1. hcp cadmium in P6$_3$/mmc: r²SCAN+D3 aggregate shear modulus 26.9 GPa, polycrystalline Young's modulus E 69.3 GPa, isotropic Poisson ratio ν 0.290, single-crystal elastic constant C11 137 GPa, single-crystal elastic constant C12 50.2 GPa, single-crystal elastic constant C13 37.6 GPa; vs measured: shear modulus 24 GPa (polycrystal, 298 K), Young's modulus 62 GPa (polycrystal, 298 K), Poisson's ratio 0.3 (polycrystal, 295 K), C11 121 GPa (hcp, single crystal), C12 40 GPa (single crystal), C13 40 GPa (single crystal)
2. karelianite (vanadium(III) oxide): r²SCAN0 aggregate shear modulus 104 GPa, polycrystalline Young's modulus E 272 GPa, isotropic Poisson ratio ν 0.310, single-crystal elastic constant C11 380 GPa, single-crystal elastic constant C12 170 GPa, single-crystal elastic constant C13 172 GPa; vs measured: shear modulus 81.2 GPa (α-Al2O3 type (trigonal), single crystal, 298 K, Hill average, ultrasonic pulse), Poisson's ratio 0.294 (α-Al2O3 type (trigonal), single crystal, 298 K, Hill average, ultrasonic pulse), C11 216 GPa (trigonal, single crystal, 293 K, ultrasonic), C12 71 GPa (trigonal, single crystal, 293 K, ultrasonic), C13 148 GPa (trigonal, single crystal, 293 K, ultrasonic)
3. Al$_2$Co$_3$O$_{12}$Si$_3$ garnet: HSEsol aggregate shear modulus 95.3 GPa, polycrystalline Young's modulus E 246 GPa, isotropic Poisson ratio ν 0.289, single-crystal elastic constant C11 326 GPa, single-crystal elastic constant C12 128 GPa, single-crystal elastic constant C13 128 GPa
4. bcc potassium: PBEsol aggregate shear modulus 1.32 GPa, polycrystalline Young's modulus E 3.56 GPa, isotropic Poisson ratio ν 0.342, single-crystal elastic constant C11 4.2 GPa, single-crystal elastic constant C12 3.5 GPa, single-crystal elastic constant C13 3.5 GPa; vs measured: shear modulus 1.3 GPa (bcc), Young's modulus 3.53 GPa (bcc, 90 K), Poisson's ratio 0.35 (bcc), C11 3.7 GPa (300 K), C12 3.1 GPa (bcc, 298 K)